We ran LDA on A-type yttrium sesquioxide (under biaxial strain of -2% in the (10-10) plane) and found that its calculated minimum direct energy gap is 4.600 eV. As measured, unstrained Y2O3 (Ia-3) has a band gap of 5.6 eV (approximate value).

We ran LDA on rhombohedral AlScGaInO$_6$ (R3) (+3% strain along the [0001] axis, no transverse cell relaxation) and found that its calculated E$_{gap}$ is 2.5 eV.

We ran PBE on orthorhombic gold sesquioxide (Fdd2) and found that its V/N is 14 Å3/atom. In the lab, it shows a volume of 12.95 Å³/atom (diffraction).

We ran WC on trigonal ordered In$_{0.5}$Al$_{0.5}$P (P3m1) (under biaxial strain of +2% in the (11-20) plane) and found that its calculated minimum direct energy gap is 1.166 eV. As measured, In0.5Al0.5P (alloy, F-43m) has a smallest direct gap of 2.61 eV (film, 6e+17 carriers per cm³, p-type cladding layer in laser structure, photoreflectance).

When orthorhombic ditantalum pentoxide (Cmmm) (uniaxial strain ∥ [100]: +3%) is calculated with r²SCAN (remark: without LO-TO splitting), the highest optical phonon frequency at Γ is 852 cm^-1.

We ran PBEsol on cubic TaFeCaSrO$_6$ (F-43m) and found that its total magnetic moment per atom is 0.4 μB per atom.

When GeHf2O6 (C222) (+2% biaxial strain in the (100) plane, other dimensions held) is calculated with PBE (remark: doubtful), the hole eff. mass (directional harmonic avg.) is 2.857 m_e.

We ran HSE06@PBE on monoclinic ordered Cd$_{0.25}$Zn$_{0.75}$O (Cm) (+2.25% biaxial (001) strain at constant perpendicular cell length) and found that its calculated minimum direct energy gap is 1.803 eV. Experimentally, Cd0.25Zn0.75O (alloy, P63mc) has a band gap of 2.46 eV (film, near-band-edge luminescence).

We ran PBEsol on trigonal ordered Ge$_{0.625}$Si$_{0.375}$ (P3m1) and found that its V/N is 22 Å3/atom.

When triclinic KRbAs$_2$F$_{12}$ (P-1) (under biaxial strain of -1.6% in the (001) plane) is calculated with MACE-MPA-0 (machine-learned potential), the E(ε) − E(0) is 0.559 meV/atom and the mean in-plane normal stress in the tension-positive convention is -0.376 GPa.

We ran PW91 on rhombohedral SnMn$_3$N (R-3m) and found that its total magnetic moment per atom is 0.0 μB per atom. In experiments on SnMn3N (perovskite, Pm-3m), the saturation moment per atom is 0.396 μB (ferromagnetic, per Mn atom).

We ran vdW-DF-cx on rhombohedral BeMgSe$_2$ (R-3m) (remark: doubtful: the cell isn't fully relaxed) and found that its electron band mass is 0.33 m_e.